At the HISS+SOC level, rhombohedral ordered In$_{0.2}$Al$_{0.8}$P$_{0.4}$Sb$_{0.6}$ (space group R3m) (at 4 GPa) shows a computed smallest direct gap of 1.205 eV.
According to RS-DDH, monoclinic strontium calcium lead telluride (Sr$_2$CaPbTe$_4$) (space group P2/m) (+1.5% uniaxial strain along [001], other dimensions held) has a computed smallest direct gap of 2.934 eV.
When unstrained BAs (F-43m) is measured, the smallest direct gap is 4.12 eV (298 K, ellipsometry). At the DSH level, c-BAs (-2% uniaxial strain along [001]) shows a computed smallest direct gap of 3.925 eV.
At the HSE12s+SOC level, rhombohedral lead mercury zinc sulfide (PbHg$_3$ZnS$_5$) (space group R3m) (on the lattice of CdHg3ZnS5) shows a computed smallest direct gap of 1.140 eV.
Measurements on unstrained SiO2 (P42/mnm) find an optical gap of 8.75 eV (single crystal, 290 K, optical absorption threshold). According to HSE, low cristobalite (SiO$_2$) (+2% biaxial strain in the (100) plane, other dimensions held) has a computed smallest direct gap of 7.332 eV.
According to DFT-LDA, ZrPtGe (space group F-43m) (-1.5% biaxial strain in the (001) plane) has a computed smallest direct gap of 1.754 eV.
According to vdW-DF2, tetragonal CuYOTe (space group P4/nmm) has a computed smallest direct gap of 1.403 eV.
At the DFT-LDA level, monoclinic SnCdSiO$_5$ (space group C2/c) (at 16 GPa) shows a computed smallest direct gap of 2.984 eV.
At the LC-ωPBE level, monoclinic ordered K$_{1.5}$Rb$_{0.5}$AgBi (space group Pm) shows a computed smallest direct gap of 5.528 eV, a shear modulus (Hill average) of 9.32 GPa, a Young's modulus (Hill average) of 23.91 GPa, a Poisson's ratio (Hill average) of 0.283, a longitudinal speed of sound in a polycrystal of 2.537 km/s and a transverse speed of sound in a polycrystal of 1.396 km/s.
According to TASK, orthorhombic ordered Cd$_{0.75}$Zn$_{0.25}$Se (space group Amm2) (+1.2% shear strain between [010] and [100]) has a computed smallest direct gap of 1.986 eV.
According to HSE, tetragonal Hf$_2$GeN$_4$ (space group I-42d) (+2.4% uniaxial strain along [001]) has a computed smallest direct gap of 2.809 eV, an energy relative to the unstrained cell of 5.613 meV/atom and a uniaxial stress, positive in tension of 5.719 GPa.
At the DD-RSH-CAM level, monoclinic indium tin oxide (In$_4$SnO$_8$) (space group C2/m) (-1.6% uniaxial strain along [001]) shows a computed smallest direct gap of 4.141 eV.
According to r2SCAN+D4, monoclinic In$_2$C$_3$N$_6$ (space group C2/m) (+1.5% uniaxial strain along [100]) has a computed smallest direct gap of 1.828 eV.
According to HSE03, AgInTe2O8 (space group C2/m) has a computed smallest direct gap of 1.792 eV.
At the GGA-PBEsol level, rhombohedral aluminum rhodium fluoride (AlRhF$_6$) (space group R-3) (+3% uniaxial strain along [1-100]) shows a computed smallest direct gap of 1.731 eV.
According to HSE06+D3(BJ), trigonal GaAsSiS (space group P3m1) has a computed smallest direct gap of 2.043 eV and a hole mass (harmonic mean over directions) of 0.318 m_e.
According to PBE0, CsKRb2Mg4P4 (space group I4mm) (+2% biaxial strain in the (100) plane, other dimensions held) has a computed smallest direct gap of 2.735 eV.
According to DFT-LDA, trigonal magnesium cadmium selenide (MgCd$_2$Se$_3$) (space group P3m1) has a computed smallest direct gap of 0.738 eV.
At the B3PW91 level, SrPdO3 (space group C2/m) (+2% biaxial strain in the (010) plane, other dimensions held) shows a computed smallest direct gap of 3.553 eV.
At the r2SCAN+rVV10 level, In2Al3Sb4As (space group R3m) shows a computed smallest direct gap of 0.274 eV.
According to HSE, tetragonal In$_2$CO (space group P-4m2) (remark: doubtful) has a computed smallest direct gap of 0.537 eV.
According to HSE, orthorhombic strontium hafnium sulfide (Sr$_2$HfS$_4$) (space group Pbam) (+1% uniaxial strain along [010], other dimensions held) has a computed smallest direct gap of 2.468 eV.
At the GGA-PBEsol level, AgInSe2O8 (space group C2/m) shows a computed smallest direct gap of 0.867 eV.
At the WC level, monoclinic sodium yttrium bismuth telluride (Na$_2$YBiTe$_4$) (space group P2/m) (-2% biaxial strain in the (100) plane) shows a computed smallest direct gap of 1.444 eV.
At the RS-DDH level, Cs2TiSe3 (space group Cmcm) (+2% biaxial strain in the (010) plane, other dimensions held) shows a computed smallest direct gap of 2.512 eV.
According to HSE, cubic barium magnesium tungsten oxide (Ba$_2$MgWO$_6$) (space group Fm-3m) (on the lattice of Ba2CdWO6) has a computed smallest direct gap of 4.277 eV.
According to HSE, rhombohedral TiSiC$_2$ (space group R3m) (+2% biaxial strain in the (0001) plane, other dimensions held) has a computed smallest direct gap of 1.940 eV, an energy relative to the unstrained cell of 13.47 meV/atom and a mean in-plane stress, positive in tension of 8.925 GPa.
At the HSE level, Ga2AlNAs2 (space group Cm) (remark: doubtful) shows a computed smallest direct gap of 0.334 eV.
According to HSE06+D3(BJ), PtS2 (space group R-3m) (-1.2% biaxial strain in the (0001) plane) has a computed smallest direct gap of 1.768 eV.
According to GGA-PBEsol, rhombohedral strontium calcium tin sulfide (Sr$_3$Ca$_3$SnS$_8$) (space group R-3m) has a computed smallest direct gap of 1.087 eV.
According to DD-r2SCANH, monoclinic Sb$_4$O$_2$S$_2$TeSe (space group Cm) has a computed smallest direct gap of 1.335 eV.
According to DD-RSH-CAM, Na2LiAg3C6 (space group R32) (+0.75% uniaxial strain along [11-20]) has a computed smallest direct gap of 4.794 eV.